Calculated properties

compound, space group, system, measured, method, remark, result
Zr2CP, R-3m, -, -, PBEsol, -, bulk modulus 183 GPa
tetragonal Ca-Mg-Pt-Al compound CaMgPt2Al, #119, -, -, PBEsol, -, density of states within about 0.2 eV of the Fermi level 0.392 states/eV per atom; shear modulus (Hill average) 27.50 GPa; Young's modulus (Hill average) 75.37 GPa; elastic constant C11 112.8 GPa; elastic constant C12 76.37 GPa; elastic constant C13 88.13 GPa
tetragonal Zr2PdAuCu2In2, #115, -, -, HSE06, -, formation energy -0.5 eV per atom
rhombohedral silver indium tin antimonide Ag2InSnSb2, #160, -, -, PBEsol, -, lowest optical phonon at the zone centre (negative if imaginary) 35.07 cm⁻¹
tetragonal Ga3P2As, #119, -, -, HSE06, -, theoretical smallest direct gap 2.199 eV
tetragonal scandium silver chromium oxide ScAgCr2O8, #119, pressurized to 7.5 GPa, -, HSE06, -, volume 12 Å³ per atom
WCo2, Fd-3m, -, -, PBEsol+SOC, -, "density of states within about 0.2 eV of the Fermi level 1.737 states/eV per atom; largest spin moment on one atom 0.414 μB; largest orbital moment on one atom, in size 0.039 μB"
tetragonal Mo-Ir compound MoIr, #123, -, MoIr (Pmma): volume 14.64 Å³/atom (diffraction), PBEsol, -, volume 15 Å³ per atom
tetragonal tantalum phosphide TaP, #109, "(001) biaxial strain, ε = -0.8%", "unstrained TaP (I41md): highest zone-centre phonon 411 cm⁻¹ (single crystal, Raman at room temperature)", r2SCAN, without LO-TO splitting, highest zone-center phonon frequency 413 cm⁻¹
rhombohedral Ca-Pt-Zn compound Ca2Pt3Zn, #166, -, -, TM, -, volume 18 Å³ per atom
rhombohedral KZn2BO3Cl2, #155, "ε_biax = +1.5% in the (0001) plane, all other strains zero", -, r2SCAN, -, "energy relative to the unstrained cell 3.858 meV/atom; mean in-plane stress, positive in tension 1.946 GPa"
hexagonal zirconium vanadium phosphide ZrVP, #189, lattice fixed to that of ZrMoP, -, r2SCAN, -, net magnetic moment 0.5 μB per atom
monoclinic AgSeO3, #11, "ε_biax = +4.5% in the (001) plane, all other strains zero", -, r²SCAN+D4, -, "energy relative to the unstrained cell 24.43 meV/atom; mean in-plane stress, positive in tension 6.175 GPa"
tetragonal K2LiScI2Br4, #87, "(110) biaxial strain, ε = -0.75%", -, r2SCAN, -, static dielectric constant 12
TiAu2Al, Fm-3m, -, -, PET-OMAD-S (machine-learned potential), without LO-TO splitting, highest zone-center phonon frequency 227 cm⁻¹
Rb2As2Cl3F5, P1, -, -, PET-MAD-S 1.6 (machine-learned potential), -, bulk modulus 11 GPa
Ti2N, R-3m, at 8 GPa, Ti2N (I41/amd) at ambient pressure: volume 12.58 Å³/atom (diffraction), HSE06, -, volume 12 Å³ per atom
6H-SiC, P63mc, +1% biaxial strain in the (10-10) plane, "unstrained SiC (6-layer polytype, P63mc): volume 10.36 Å³/atom (diffraction)", r2SCAN, -, volume 11 Å³ per atom
Cs2AgAuTiS4, C222, -, -, rVV10, -, hole mass (harmonic mean over directions) 0.813 m_e
CaCdSi, P4/nmm, -, -, PET-OMat-S (machine-learned potential), -, volume 24 Å³ per atom
trigonal strontium silicide SrSi2, #164, -, SrSi2 (P4132): band gap 0.04 eV (infrared optical conductivity), r2SCAN, -, theoretical band gap 0.0 eV
Ag2TlPBr6, R-3, -, -, PBEsol, -, elastic constant C13 6.06 GPa; elastic constant C33 15.76 GPa; elastic constant C44 6.63 GPa; Poisson's ratio (Hill average) 0.267; longitudinal speed of sound in a polycrystal 2.101 km/s; transverse speed of sound in a polycrystal 1.185 km/s
triclinic lanthanum platinum oxide LaPtO4, #2, -, -, r2SCAN, -, formation energy -1.7 eV per atom
rhombohedral palladium platinum hydride PdPtH6, #148, "(10-10) biaxial strain, ε = -1.6%", -, HSE06, without LO-TO splitting, highest zone-center phonon frequency 2110 cm⁻¹
In2GeTe, I-42d, -1.6% biaxial strain in the (001) plane, -, vdW-DF-cx, -, "energy relative to the unstrained cell 2.704 meV/atom; mean in-plane stress, positive in tension -0.910 GPa"
rhombohedral CdAt2, #166, pressurized to 0.5 GPa, -, rVV10, without LO-TO splitting, highest zone-center phonon frequency 116 cm⁻¹
hexagonal tin platinum molybdenum sulfide SnPtMo2S8, #187, -, -, GFN1-xTB (tight binding), doubtful: it relaxed to a cell whose proportions differ from the given one's by over 8%, volume 17 Å³ per atom
tetragonal Sc-Co-Ag compound Sc2CoAg, #123, -, -, SOGGA, -, formation energy -0.3 eV per atom
monoclinic sodium yttrium bismuth telluride Na2YBiTe4, #10, "(100) biaxial strain, ε = -1%", -, r2SCAN, without LO-TO splitting, highest zone-center phonon frequency 175 cm⁻¹
TiPtSe4, P-3m1, -, -, r²SCAN+D3(BJ), -, density of states within about 0.2 eV of the Fermi level 0.226 states/eV per atom
monoclinic RbTaSI2Cl2, #5, -, -, PBEsol, -, static dielectric constant 8
orthorhombic cadmium gadolinium platinum germanide CdGdPtGe2, #22, -, -, PBEsol+SOC, -, net magnetic moment 1.4 μB per atom